stannite-type Cu2HgSnTe4 by DFT (r2SCAN) -> αV/3 at 300 K (r2SCAN, full QHA) 11.4 ppm/K, fraction of the positive contribution to thermal expansion canceled by modes with negative Grüneisen parameters at 300 K (r2SCAN) 11 %, (∂T/∂P)_S at 300 K (r2SCAN) 7.18 K/GPa
half-Heusler TaRuSb by DFT (r2SCAN) -> αV/3 at 300 K (r2SCAN, full QHA) 5.9 ppm/K, fraction of the positive contribution to thermal expansion canceled by modes with negative Grüneisen parameters at 300 K (r2SCAN) 0.00 %
Co7Ni2 (Cmcm) by DFT (r2SCAN) -> αV/3 at 300 K (r2SCAN, full QHA) 13.3 ppm/K, fraction of the positive contribution to thermal expansion canceled by modes with negative Grüneisen parameters at 300 K (r2SCAN) 0.00 %, thermal expansion mismatch (r2SCAN mean αL at 300 K vs. 21 × 10⁻⁶/K) 8.7 ppm/K
La2Cu2Al (C2/c) by DFT (r2SCAN) -> αV/3 at 300 K (r2SCAN, full QHA) 13.1 ppm/K, fraction of the positive contribution to thermal expansion canceled by modes with negative Grüneisen parameters at 300 K (r2SCAN) 1 %, absolute difference between the r2SCAN mean linear thermal expansion coefficient from 300 to 1000 K and 8 × 10⁻⁶/K 4.66 ppm/K
CaNi2Al (P6_3/mmc) by DFT (r2SCAN) -> αV/3 at 300 K (r2SCAN, full QHA) 12.2 ppm/K, min. directional CLTE (r2SCAN, 300 K) 8.2 ppm/K, r2SCAN linear thermal expansion coefficient (LTEC) along the direction of maximum expansion at 300 K 19.0 ppm/K
NaSrCu (Cmcm) by DFT (r2SCAN) -> αV/3 at 300 K (r2SCAN, full QHA) 36.5 ppm/K, min. directional CLTE (r2SCAN, 300 K) 12.5 ppm/K, r2SCAN linear thermal expansion coefficient (LTEC) along the direction of maximum expansion at 300 K 61.9 ppm/K
HfZr4N4 (C2/m) by DFT (r2SCAN) -> αV/3 at 300 K (r2SCAN, full QHA) 6.5 ppm/K, fraction of the positive contribution to thermal expansion canceled by modes with negative Grüneisen parameters at 300 K (r2SCAN) 0.00 %, mean thermal pressure coefficient over 300–1000 K (r2SCAN) 4.80 MPa/K
NiMnFeS4 (Imma) by DFT (r2SCAN) -> αV/3 at 300 K (r2SCAN, full QHA) 10.8 ppm/K, fraction of the positive contribution to thermal expansion canceled by modes with negative Grüneisen parameters at 300 K (r2SCAN) 0.00 %
ordered Ge0.5Si0.5O2 (I-4) by DFT (r2SCAN) -> αV/3 at 300 K (r2SCAN, full QHA) 5.1 ppm/K, fraction of the positive contribution to thermal expansion canceled by modes with negative Grüneisen parameters at 300 K (r2SCAN) 21 %, min. directional CLTE (r2SCAN, 300 K) -5.8 ppm/K, r2SCAN linear thermal expansion coefficient (LTEC) along the direction of maximum expansion at 300 K 10.5 ppm/K
delta′-dititanium nitride (I4_1/amd) by DFT (r2SCAN) -> αV/3 at 300 K (r2SCAN, full QHA) 5.1 ppm/K, fraction of the positive contribution to thermal expansion canceled by modes with negative Grüneisen parameters at 300 K (r2SCAN) 1 %
tetragonal lithium lutetium fluoride by DFT (r2SCAN) -> αV/3 at 300 K (r2SCAN, full QHA) 12.9 ppm/K, fraction of the positive contribution to thermal expansion canceled by modes with negative Grüneisen parameters at 300 K (r2SCAN) 4 %, min. directional CLTE (r2SCAN, 300 K) 10.8 ppm/K, r2SCAN linear thermal expansion coefficient (LTEC) along the direction of maximum expansion at 300 K 12.9 ppm/K; vs experimental value: linear thermal expansion coefficient 10.8 10⁻⁶/K (along c, 300 K)
Gd3InO6 (R-3) by DFT (r2SCAN) -> αV/3 at 300 K (r2SCAN, full QHA) 6.5 ppm/K, fraction of the positive contribution to thermal expansion canceled by modes with negative Grüneisen parameters at 300 K (r2SCAN) 3 %
indium gallium zinc oxide (R3m) by DFT (r2SCAN) -> αV/3 at 300 K (r2SCAN, full QHA) 6.0 ppm/K, fraction of the positive contribution to thermal expansion canceled by modes with negative Grüneisen parameters at 300 K (r2SCAN) 4 %
Cu2ZnSnSe2S2 (C2) by DFT (r2SCAN) -> αV/3 at 300 K (r2SCAN, full QHA) 10.3 ppm/K, fraction of the positive contribution to thermal expansion canceled by modes with negative Grüneisen parameters at 300 K (r2SCAN) 9 %, (∂T/∂P)_S at 300 K (r2SCAN) 4.86 K/GPa
MAB phase Mn2AlB2 (Cmmm) by DFT (r2SCAN) -> αV/3 at 300 K (r2SCAN, full QHA) 12.9 ppm/K, fraction of the positive contribution to thermal expansion canceled by modes with negative Grüneisen parameters at 300 K (r2SCAN) 0.00 %, min. directional CLTE (r2SCAN, 300 K) 7.6 ppm/K, r2SCAN linear thermal expansion coefficient (LTEC) along the direction of maximum expansion at 300 K 21.0 ppm/K
Hf3BN2 (Cmcm) by DFT (r2SCAN) -> αV/3 at 300 K (r2SCAN, full QHA) 6.3 ppm/K, fraction of the positive contribution to thermal expansion canceled by modes with negative Grüneisen parameters at 300 K (r2SCAN) 0.00 %
TiNi4P2 (P4_2/mnm) by DFT (r2SCAN) -> αV/3 at 300 K (r2SCAN, full QHA) 11.8 ppm/K, fraction of the positive contribution to thermal expansion canceled by modes with negative Grüneisen parameters at 300 K (r2SCAN) 0.00 %
Mg2ZnN2 (I4/mmm) by DFT (r2SCAN) -> αV/3 at 300 K (r2SCAN, full QHA) 11.4 ppm/K, fraction of the positive contribution to thermal expansion canceled by modes with negative Grüneisen parameters at 300 K (r2SCAN) 0.00 %, min. directional CLTE (r2SCAN, 300 K) 4.1 ppm/K, r2SCAN linear thermal expansion coefficient (LTEC) along the direction of maximum expansion at 300 K 14.1 ppm/K
SrTm2O4 (Pnma) by DFT (r2SCAN) -> αV/3 at 300 K (r2SCAN, full QHA) 9.5 ppm/K, fraction of the positive contribution to thermal expansion canceled by modes with negative Grüneisen parameters at 300 K (r2SCAN) 0.00 %
chalcopyrite copper gallium sulfide (I-42d) by r2SCAN+rVV10 -> αV/3 at 300 K (r2SCAN, full QHA) 8.9 ppm/K, fraction of the positive contribution to thermal expansion canceled by modes with negative Grüneisen parameters at 300 K (r2SCAN) 2 %, min. directional CLTE (r2SCAN, 300 K) 6.4 ppm/K, r2SCAN linear thermal expansion coefficient (LTEC) along the direction of maximum expansion at 300 K 9.7 ppm/K; vs experimental value: linear thermal expansion coefficient 8 10⁻⁶/K (chalcopyrite, 295 K, X-ray diffraction)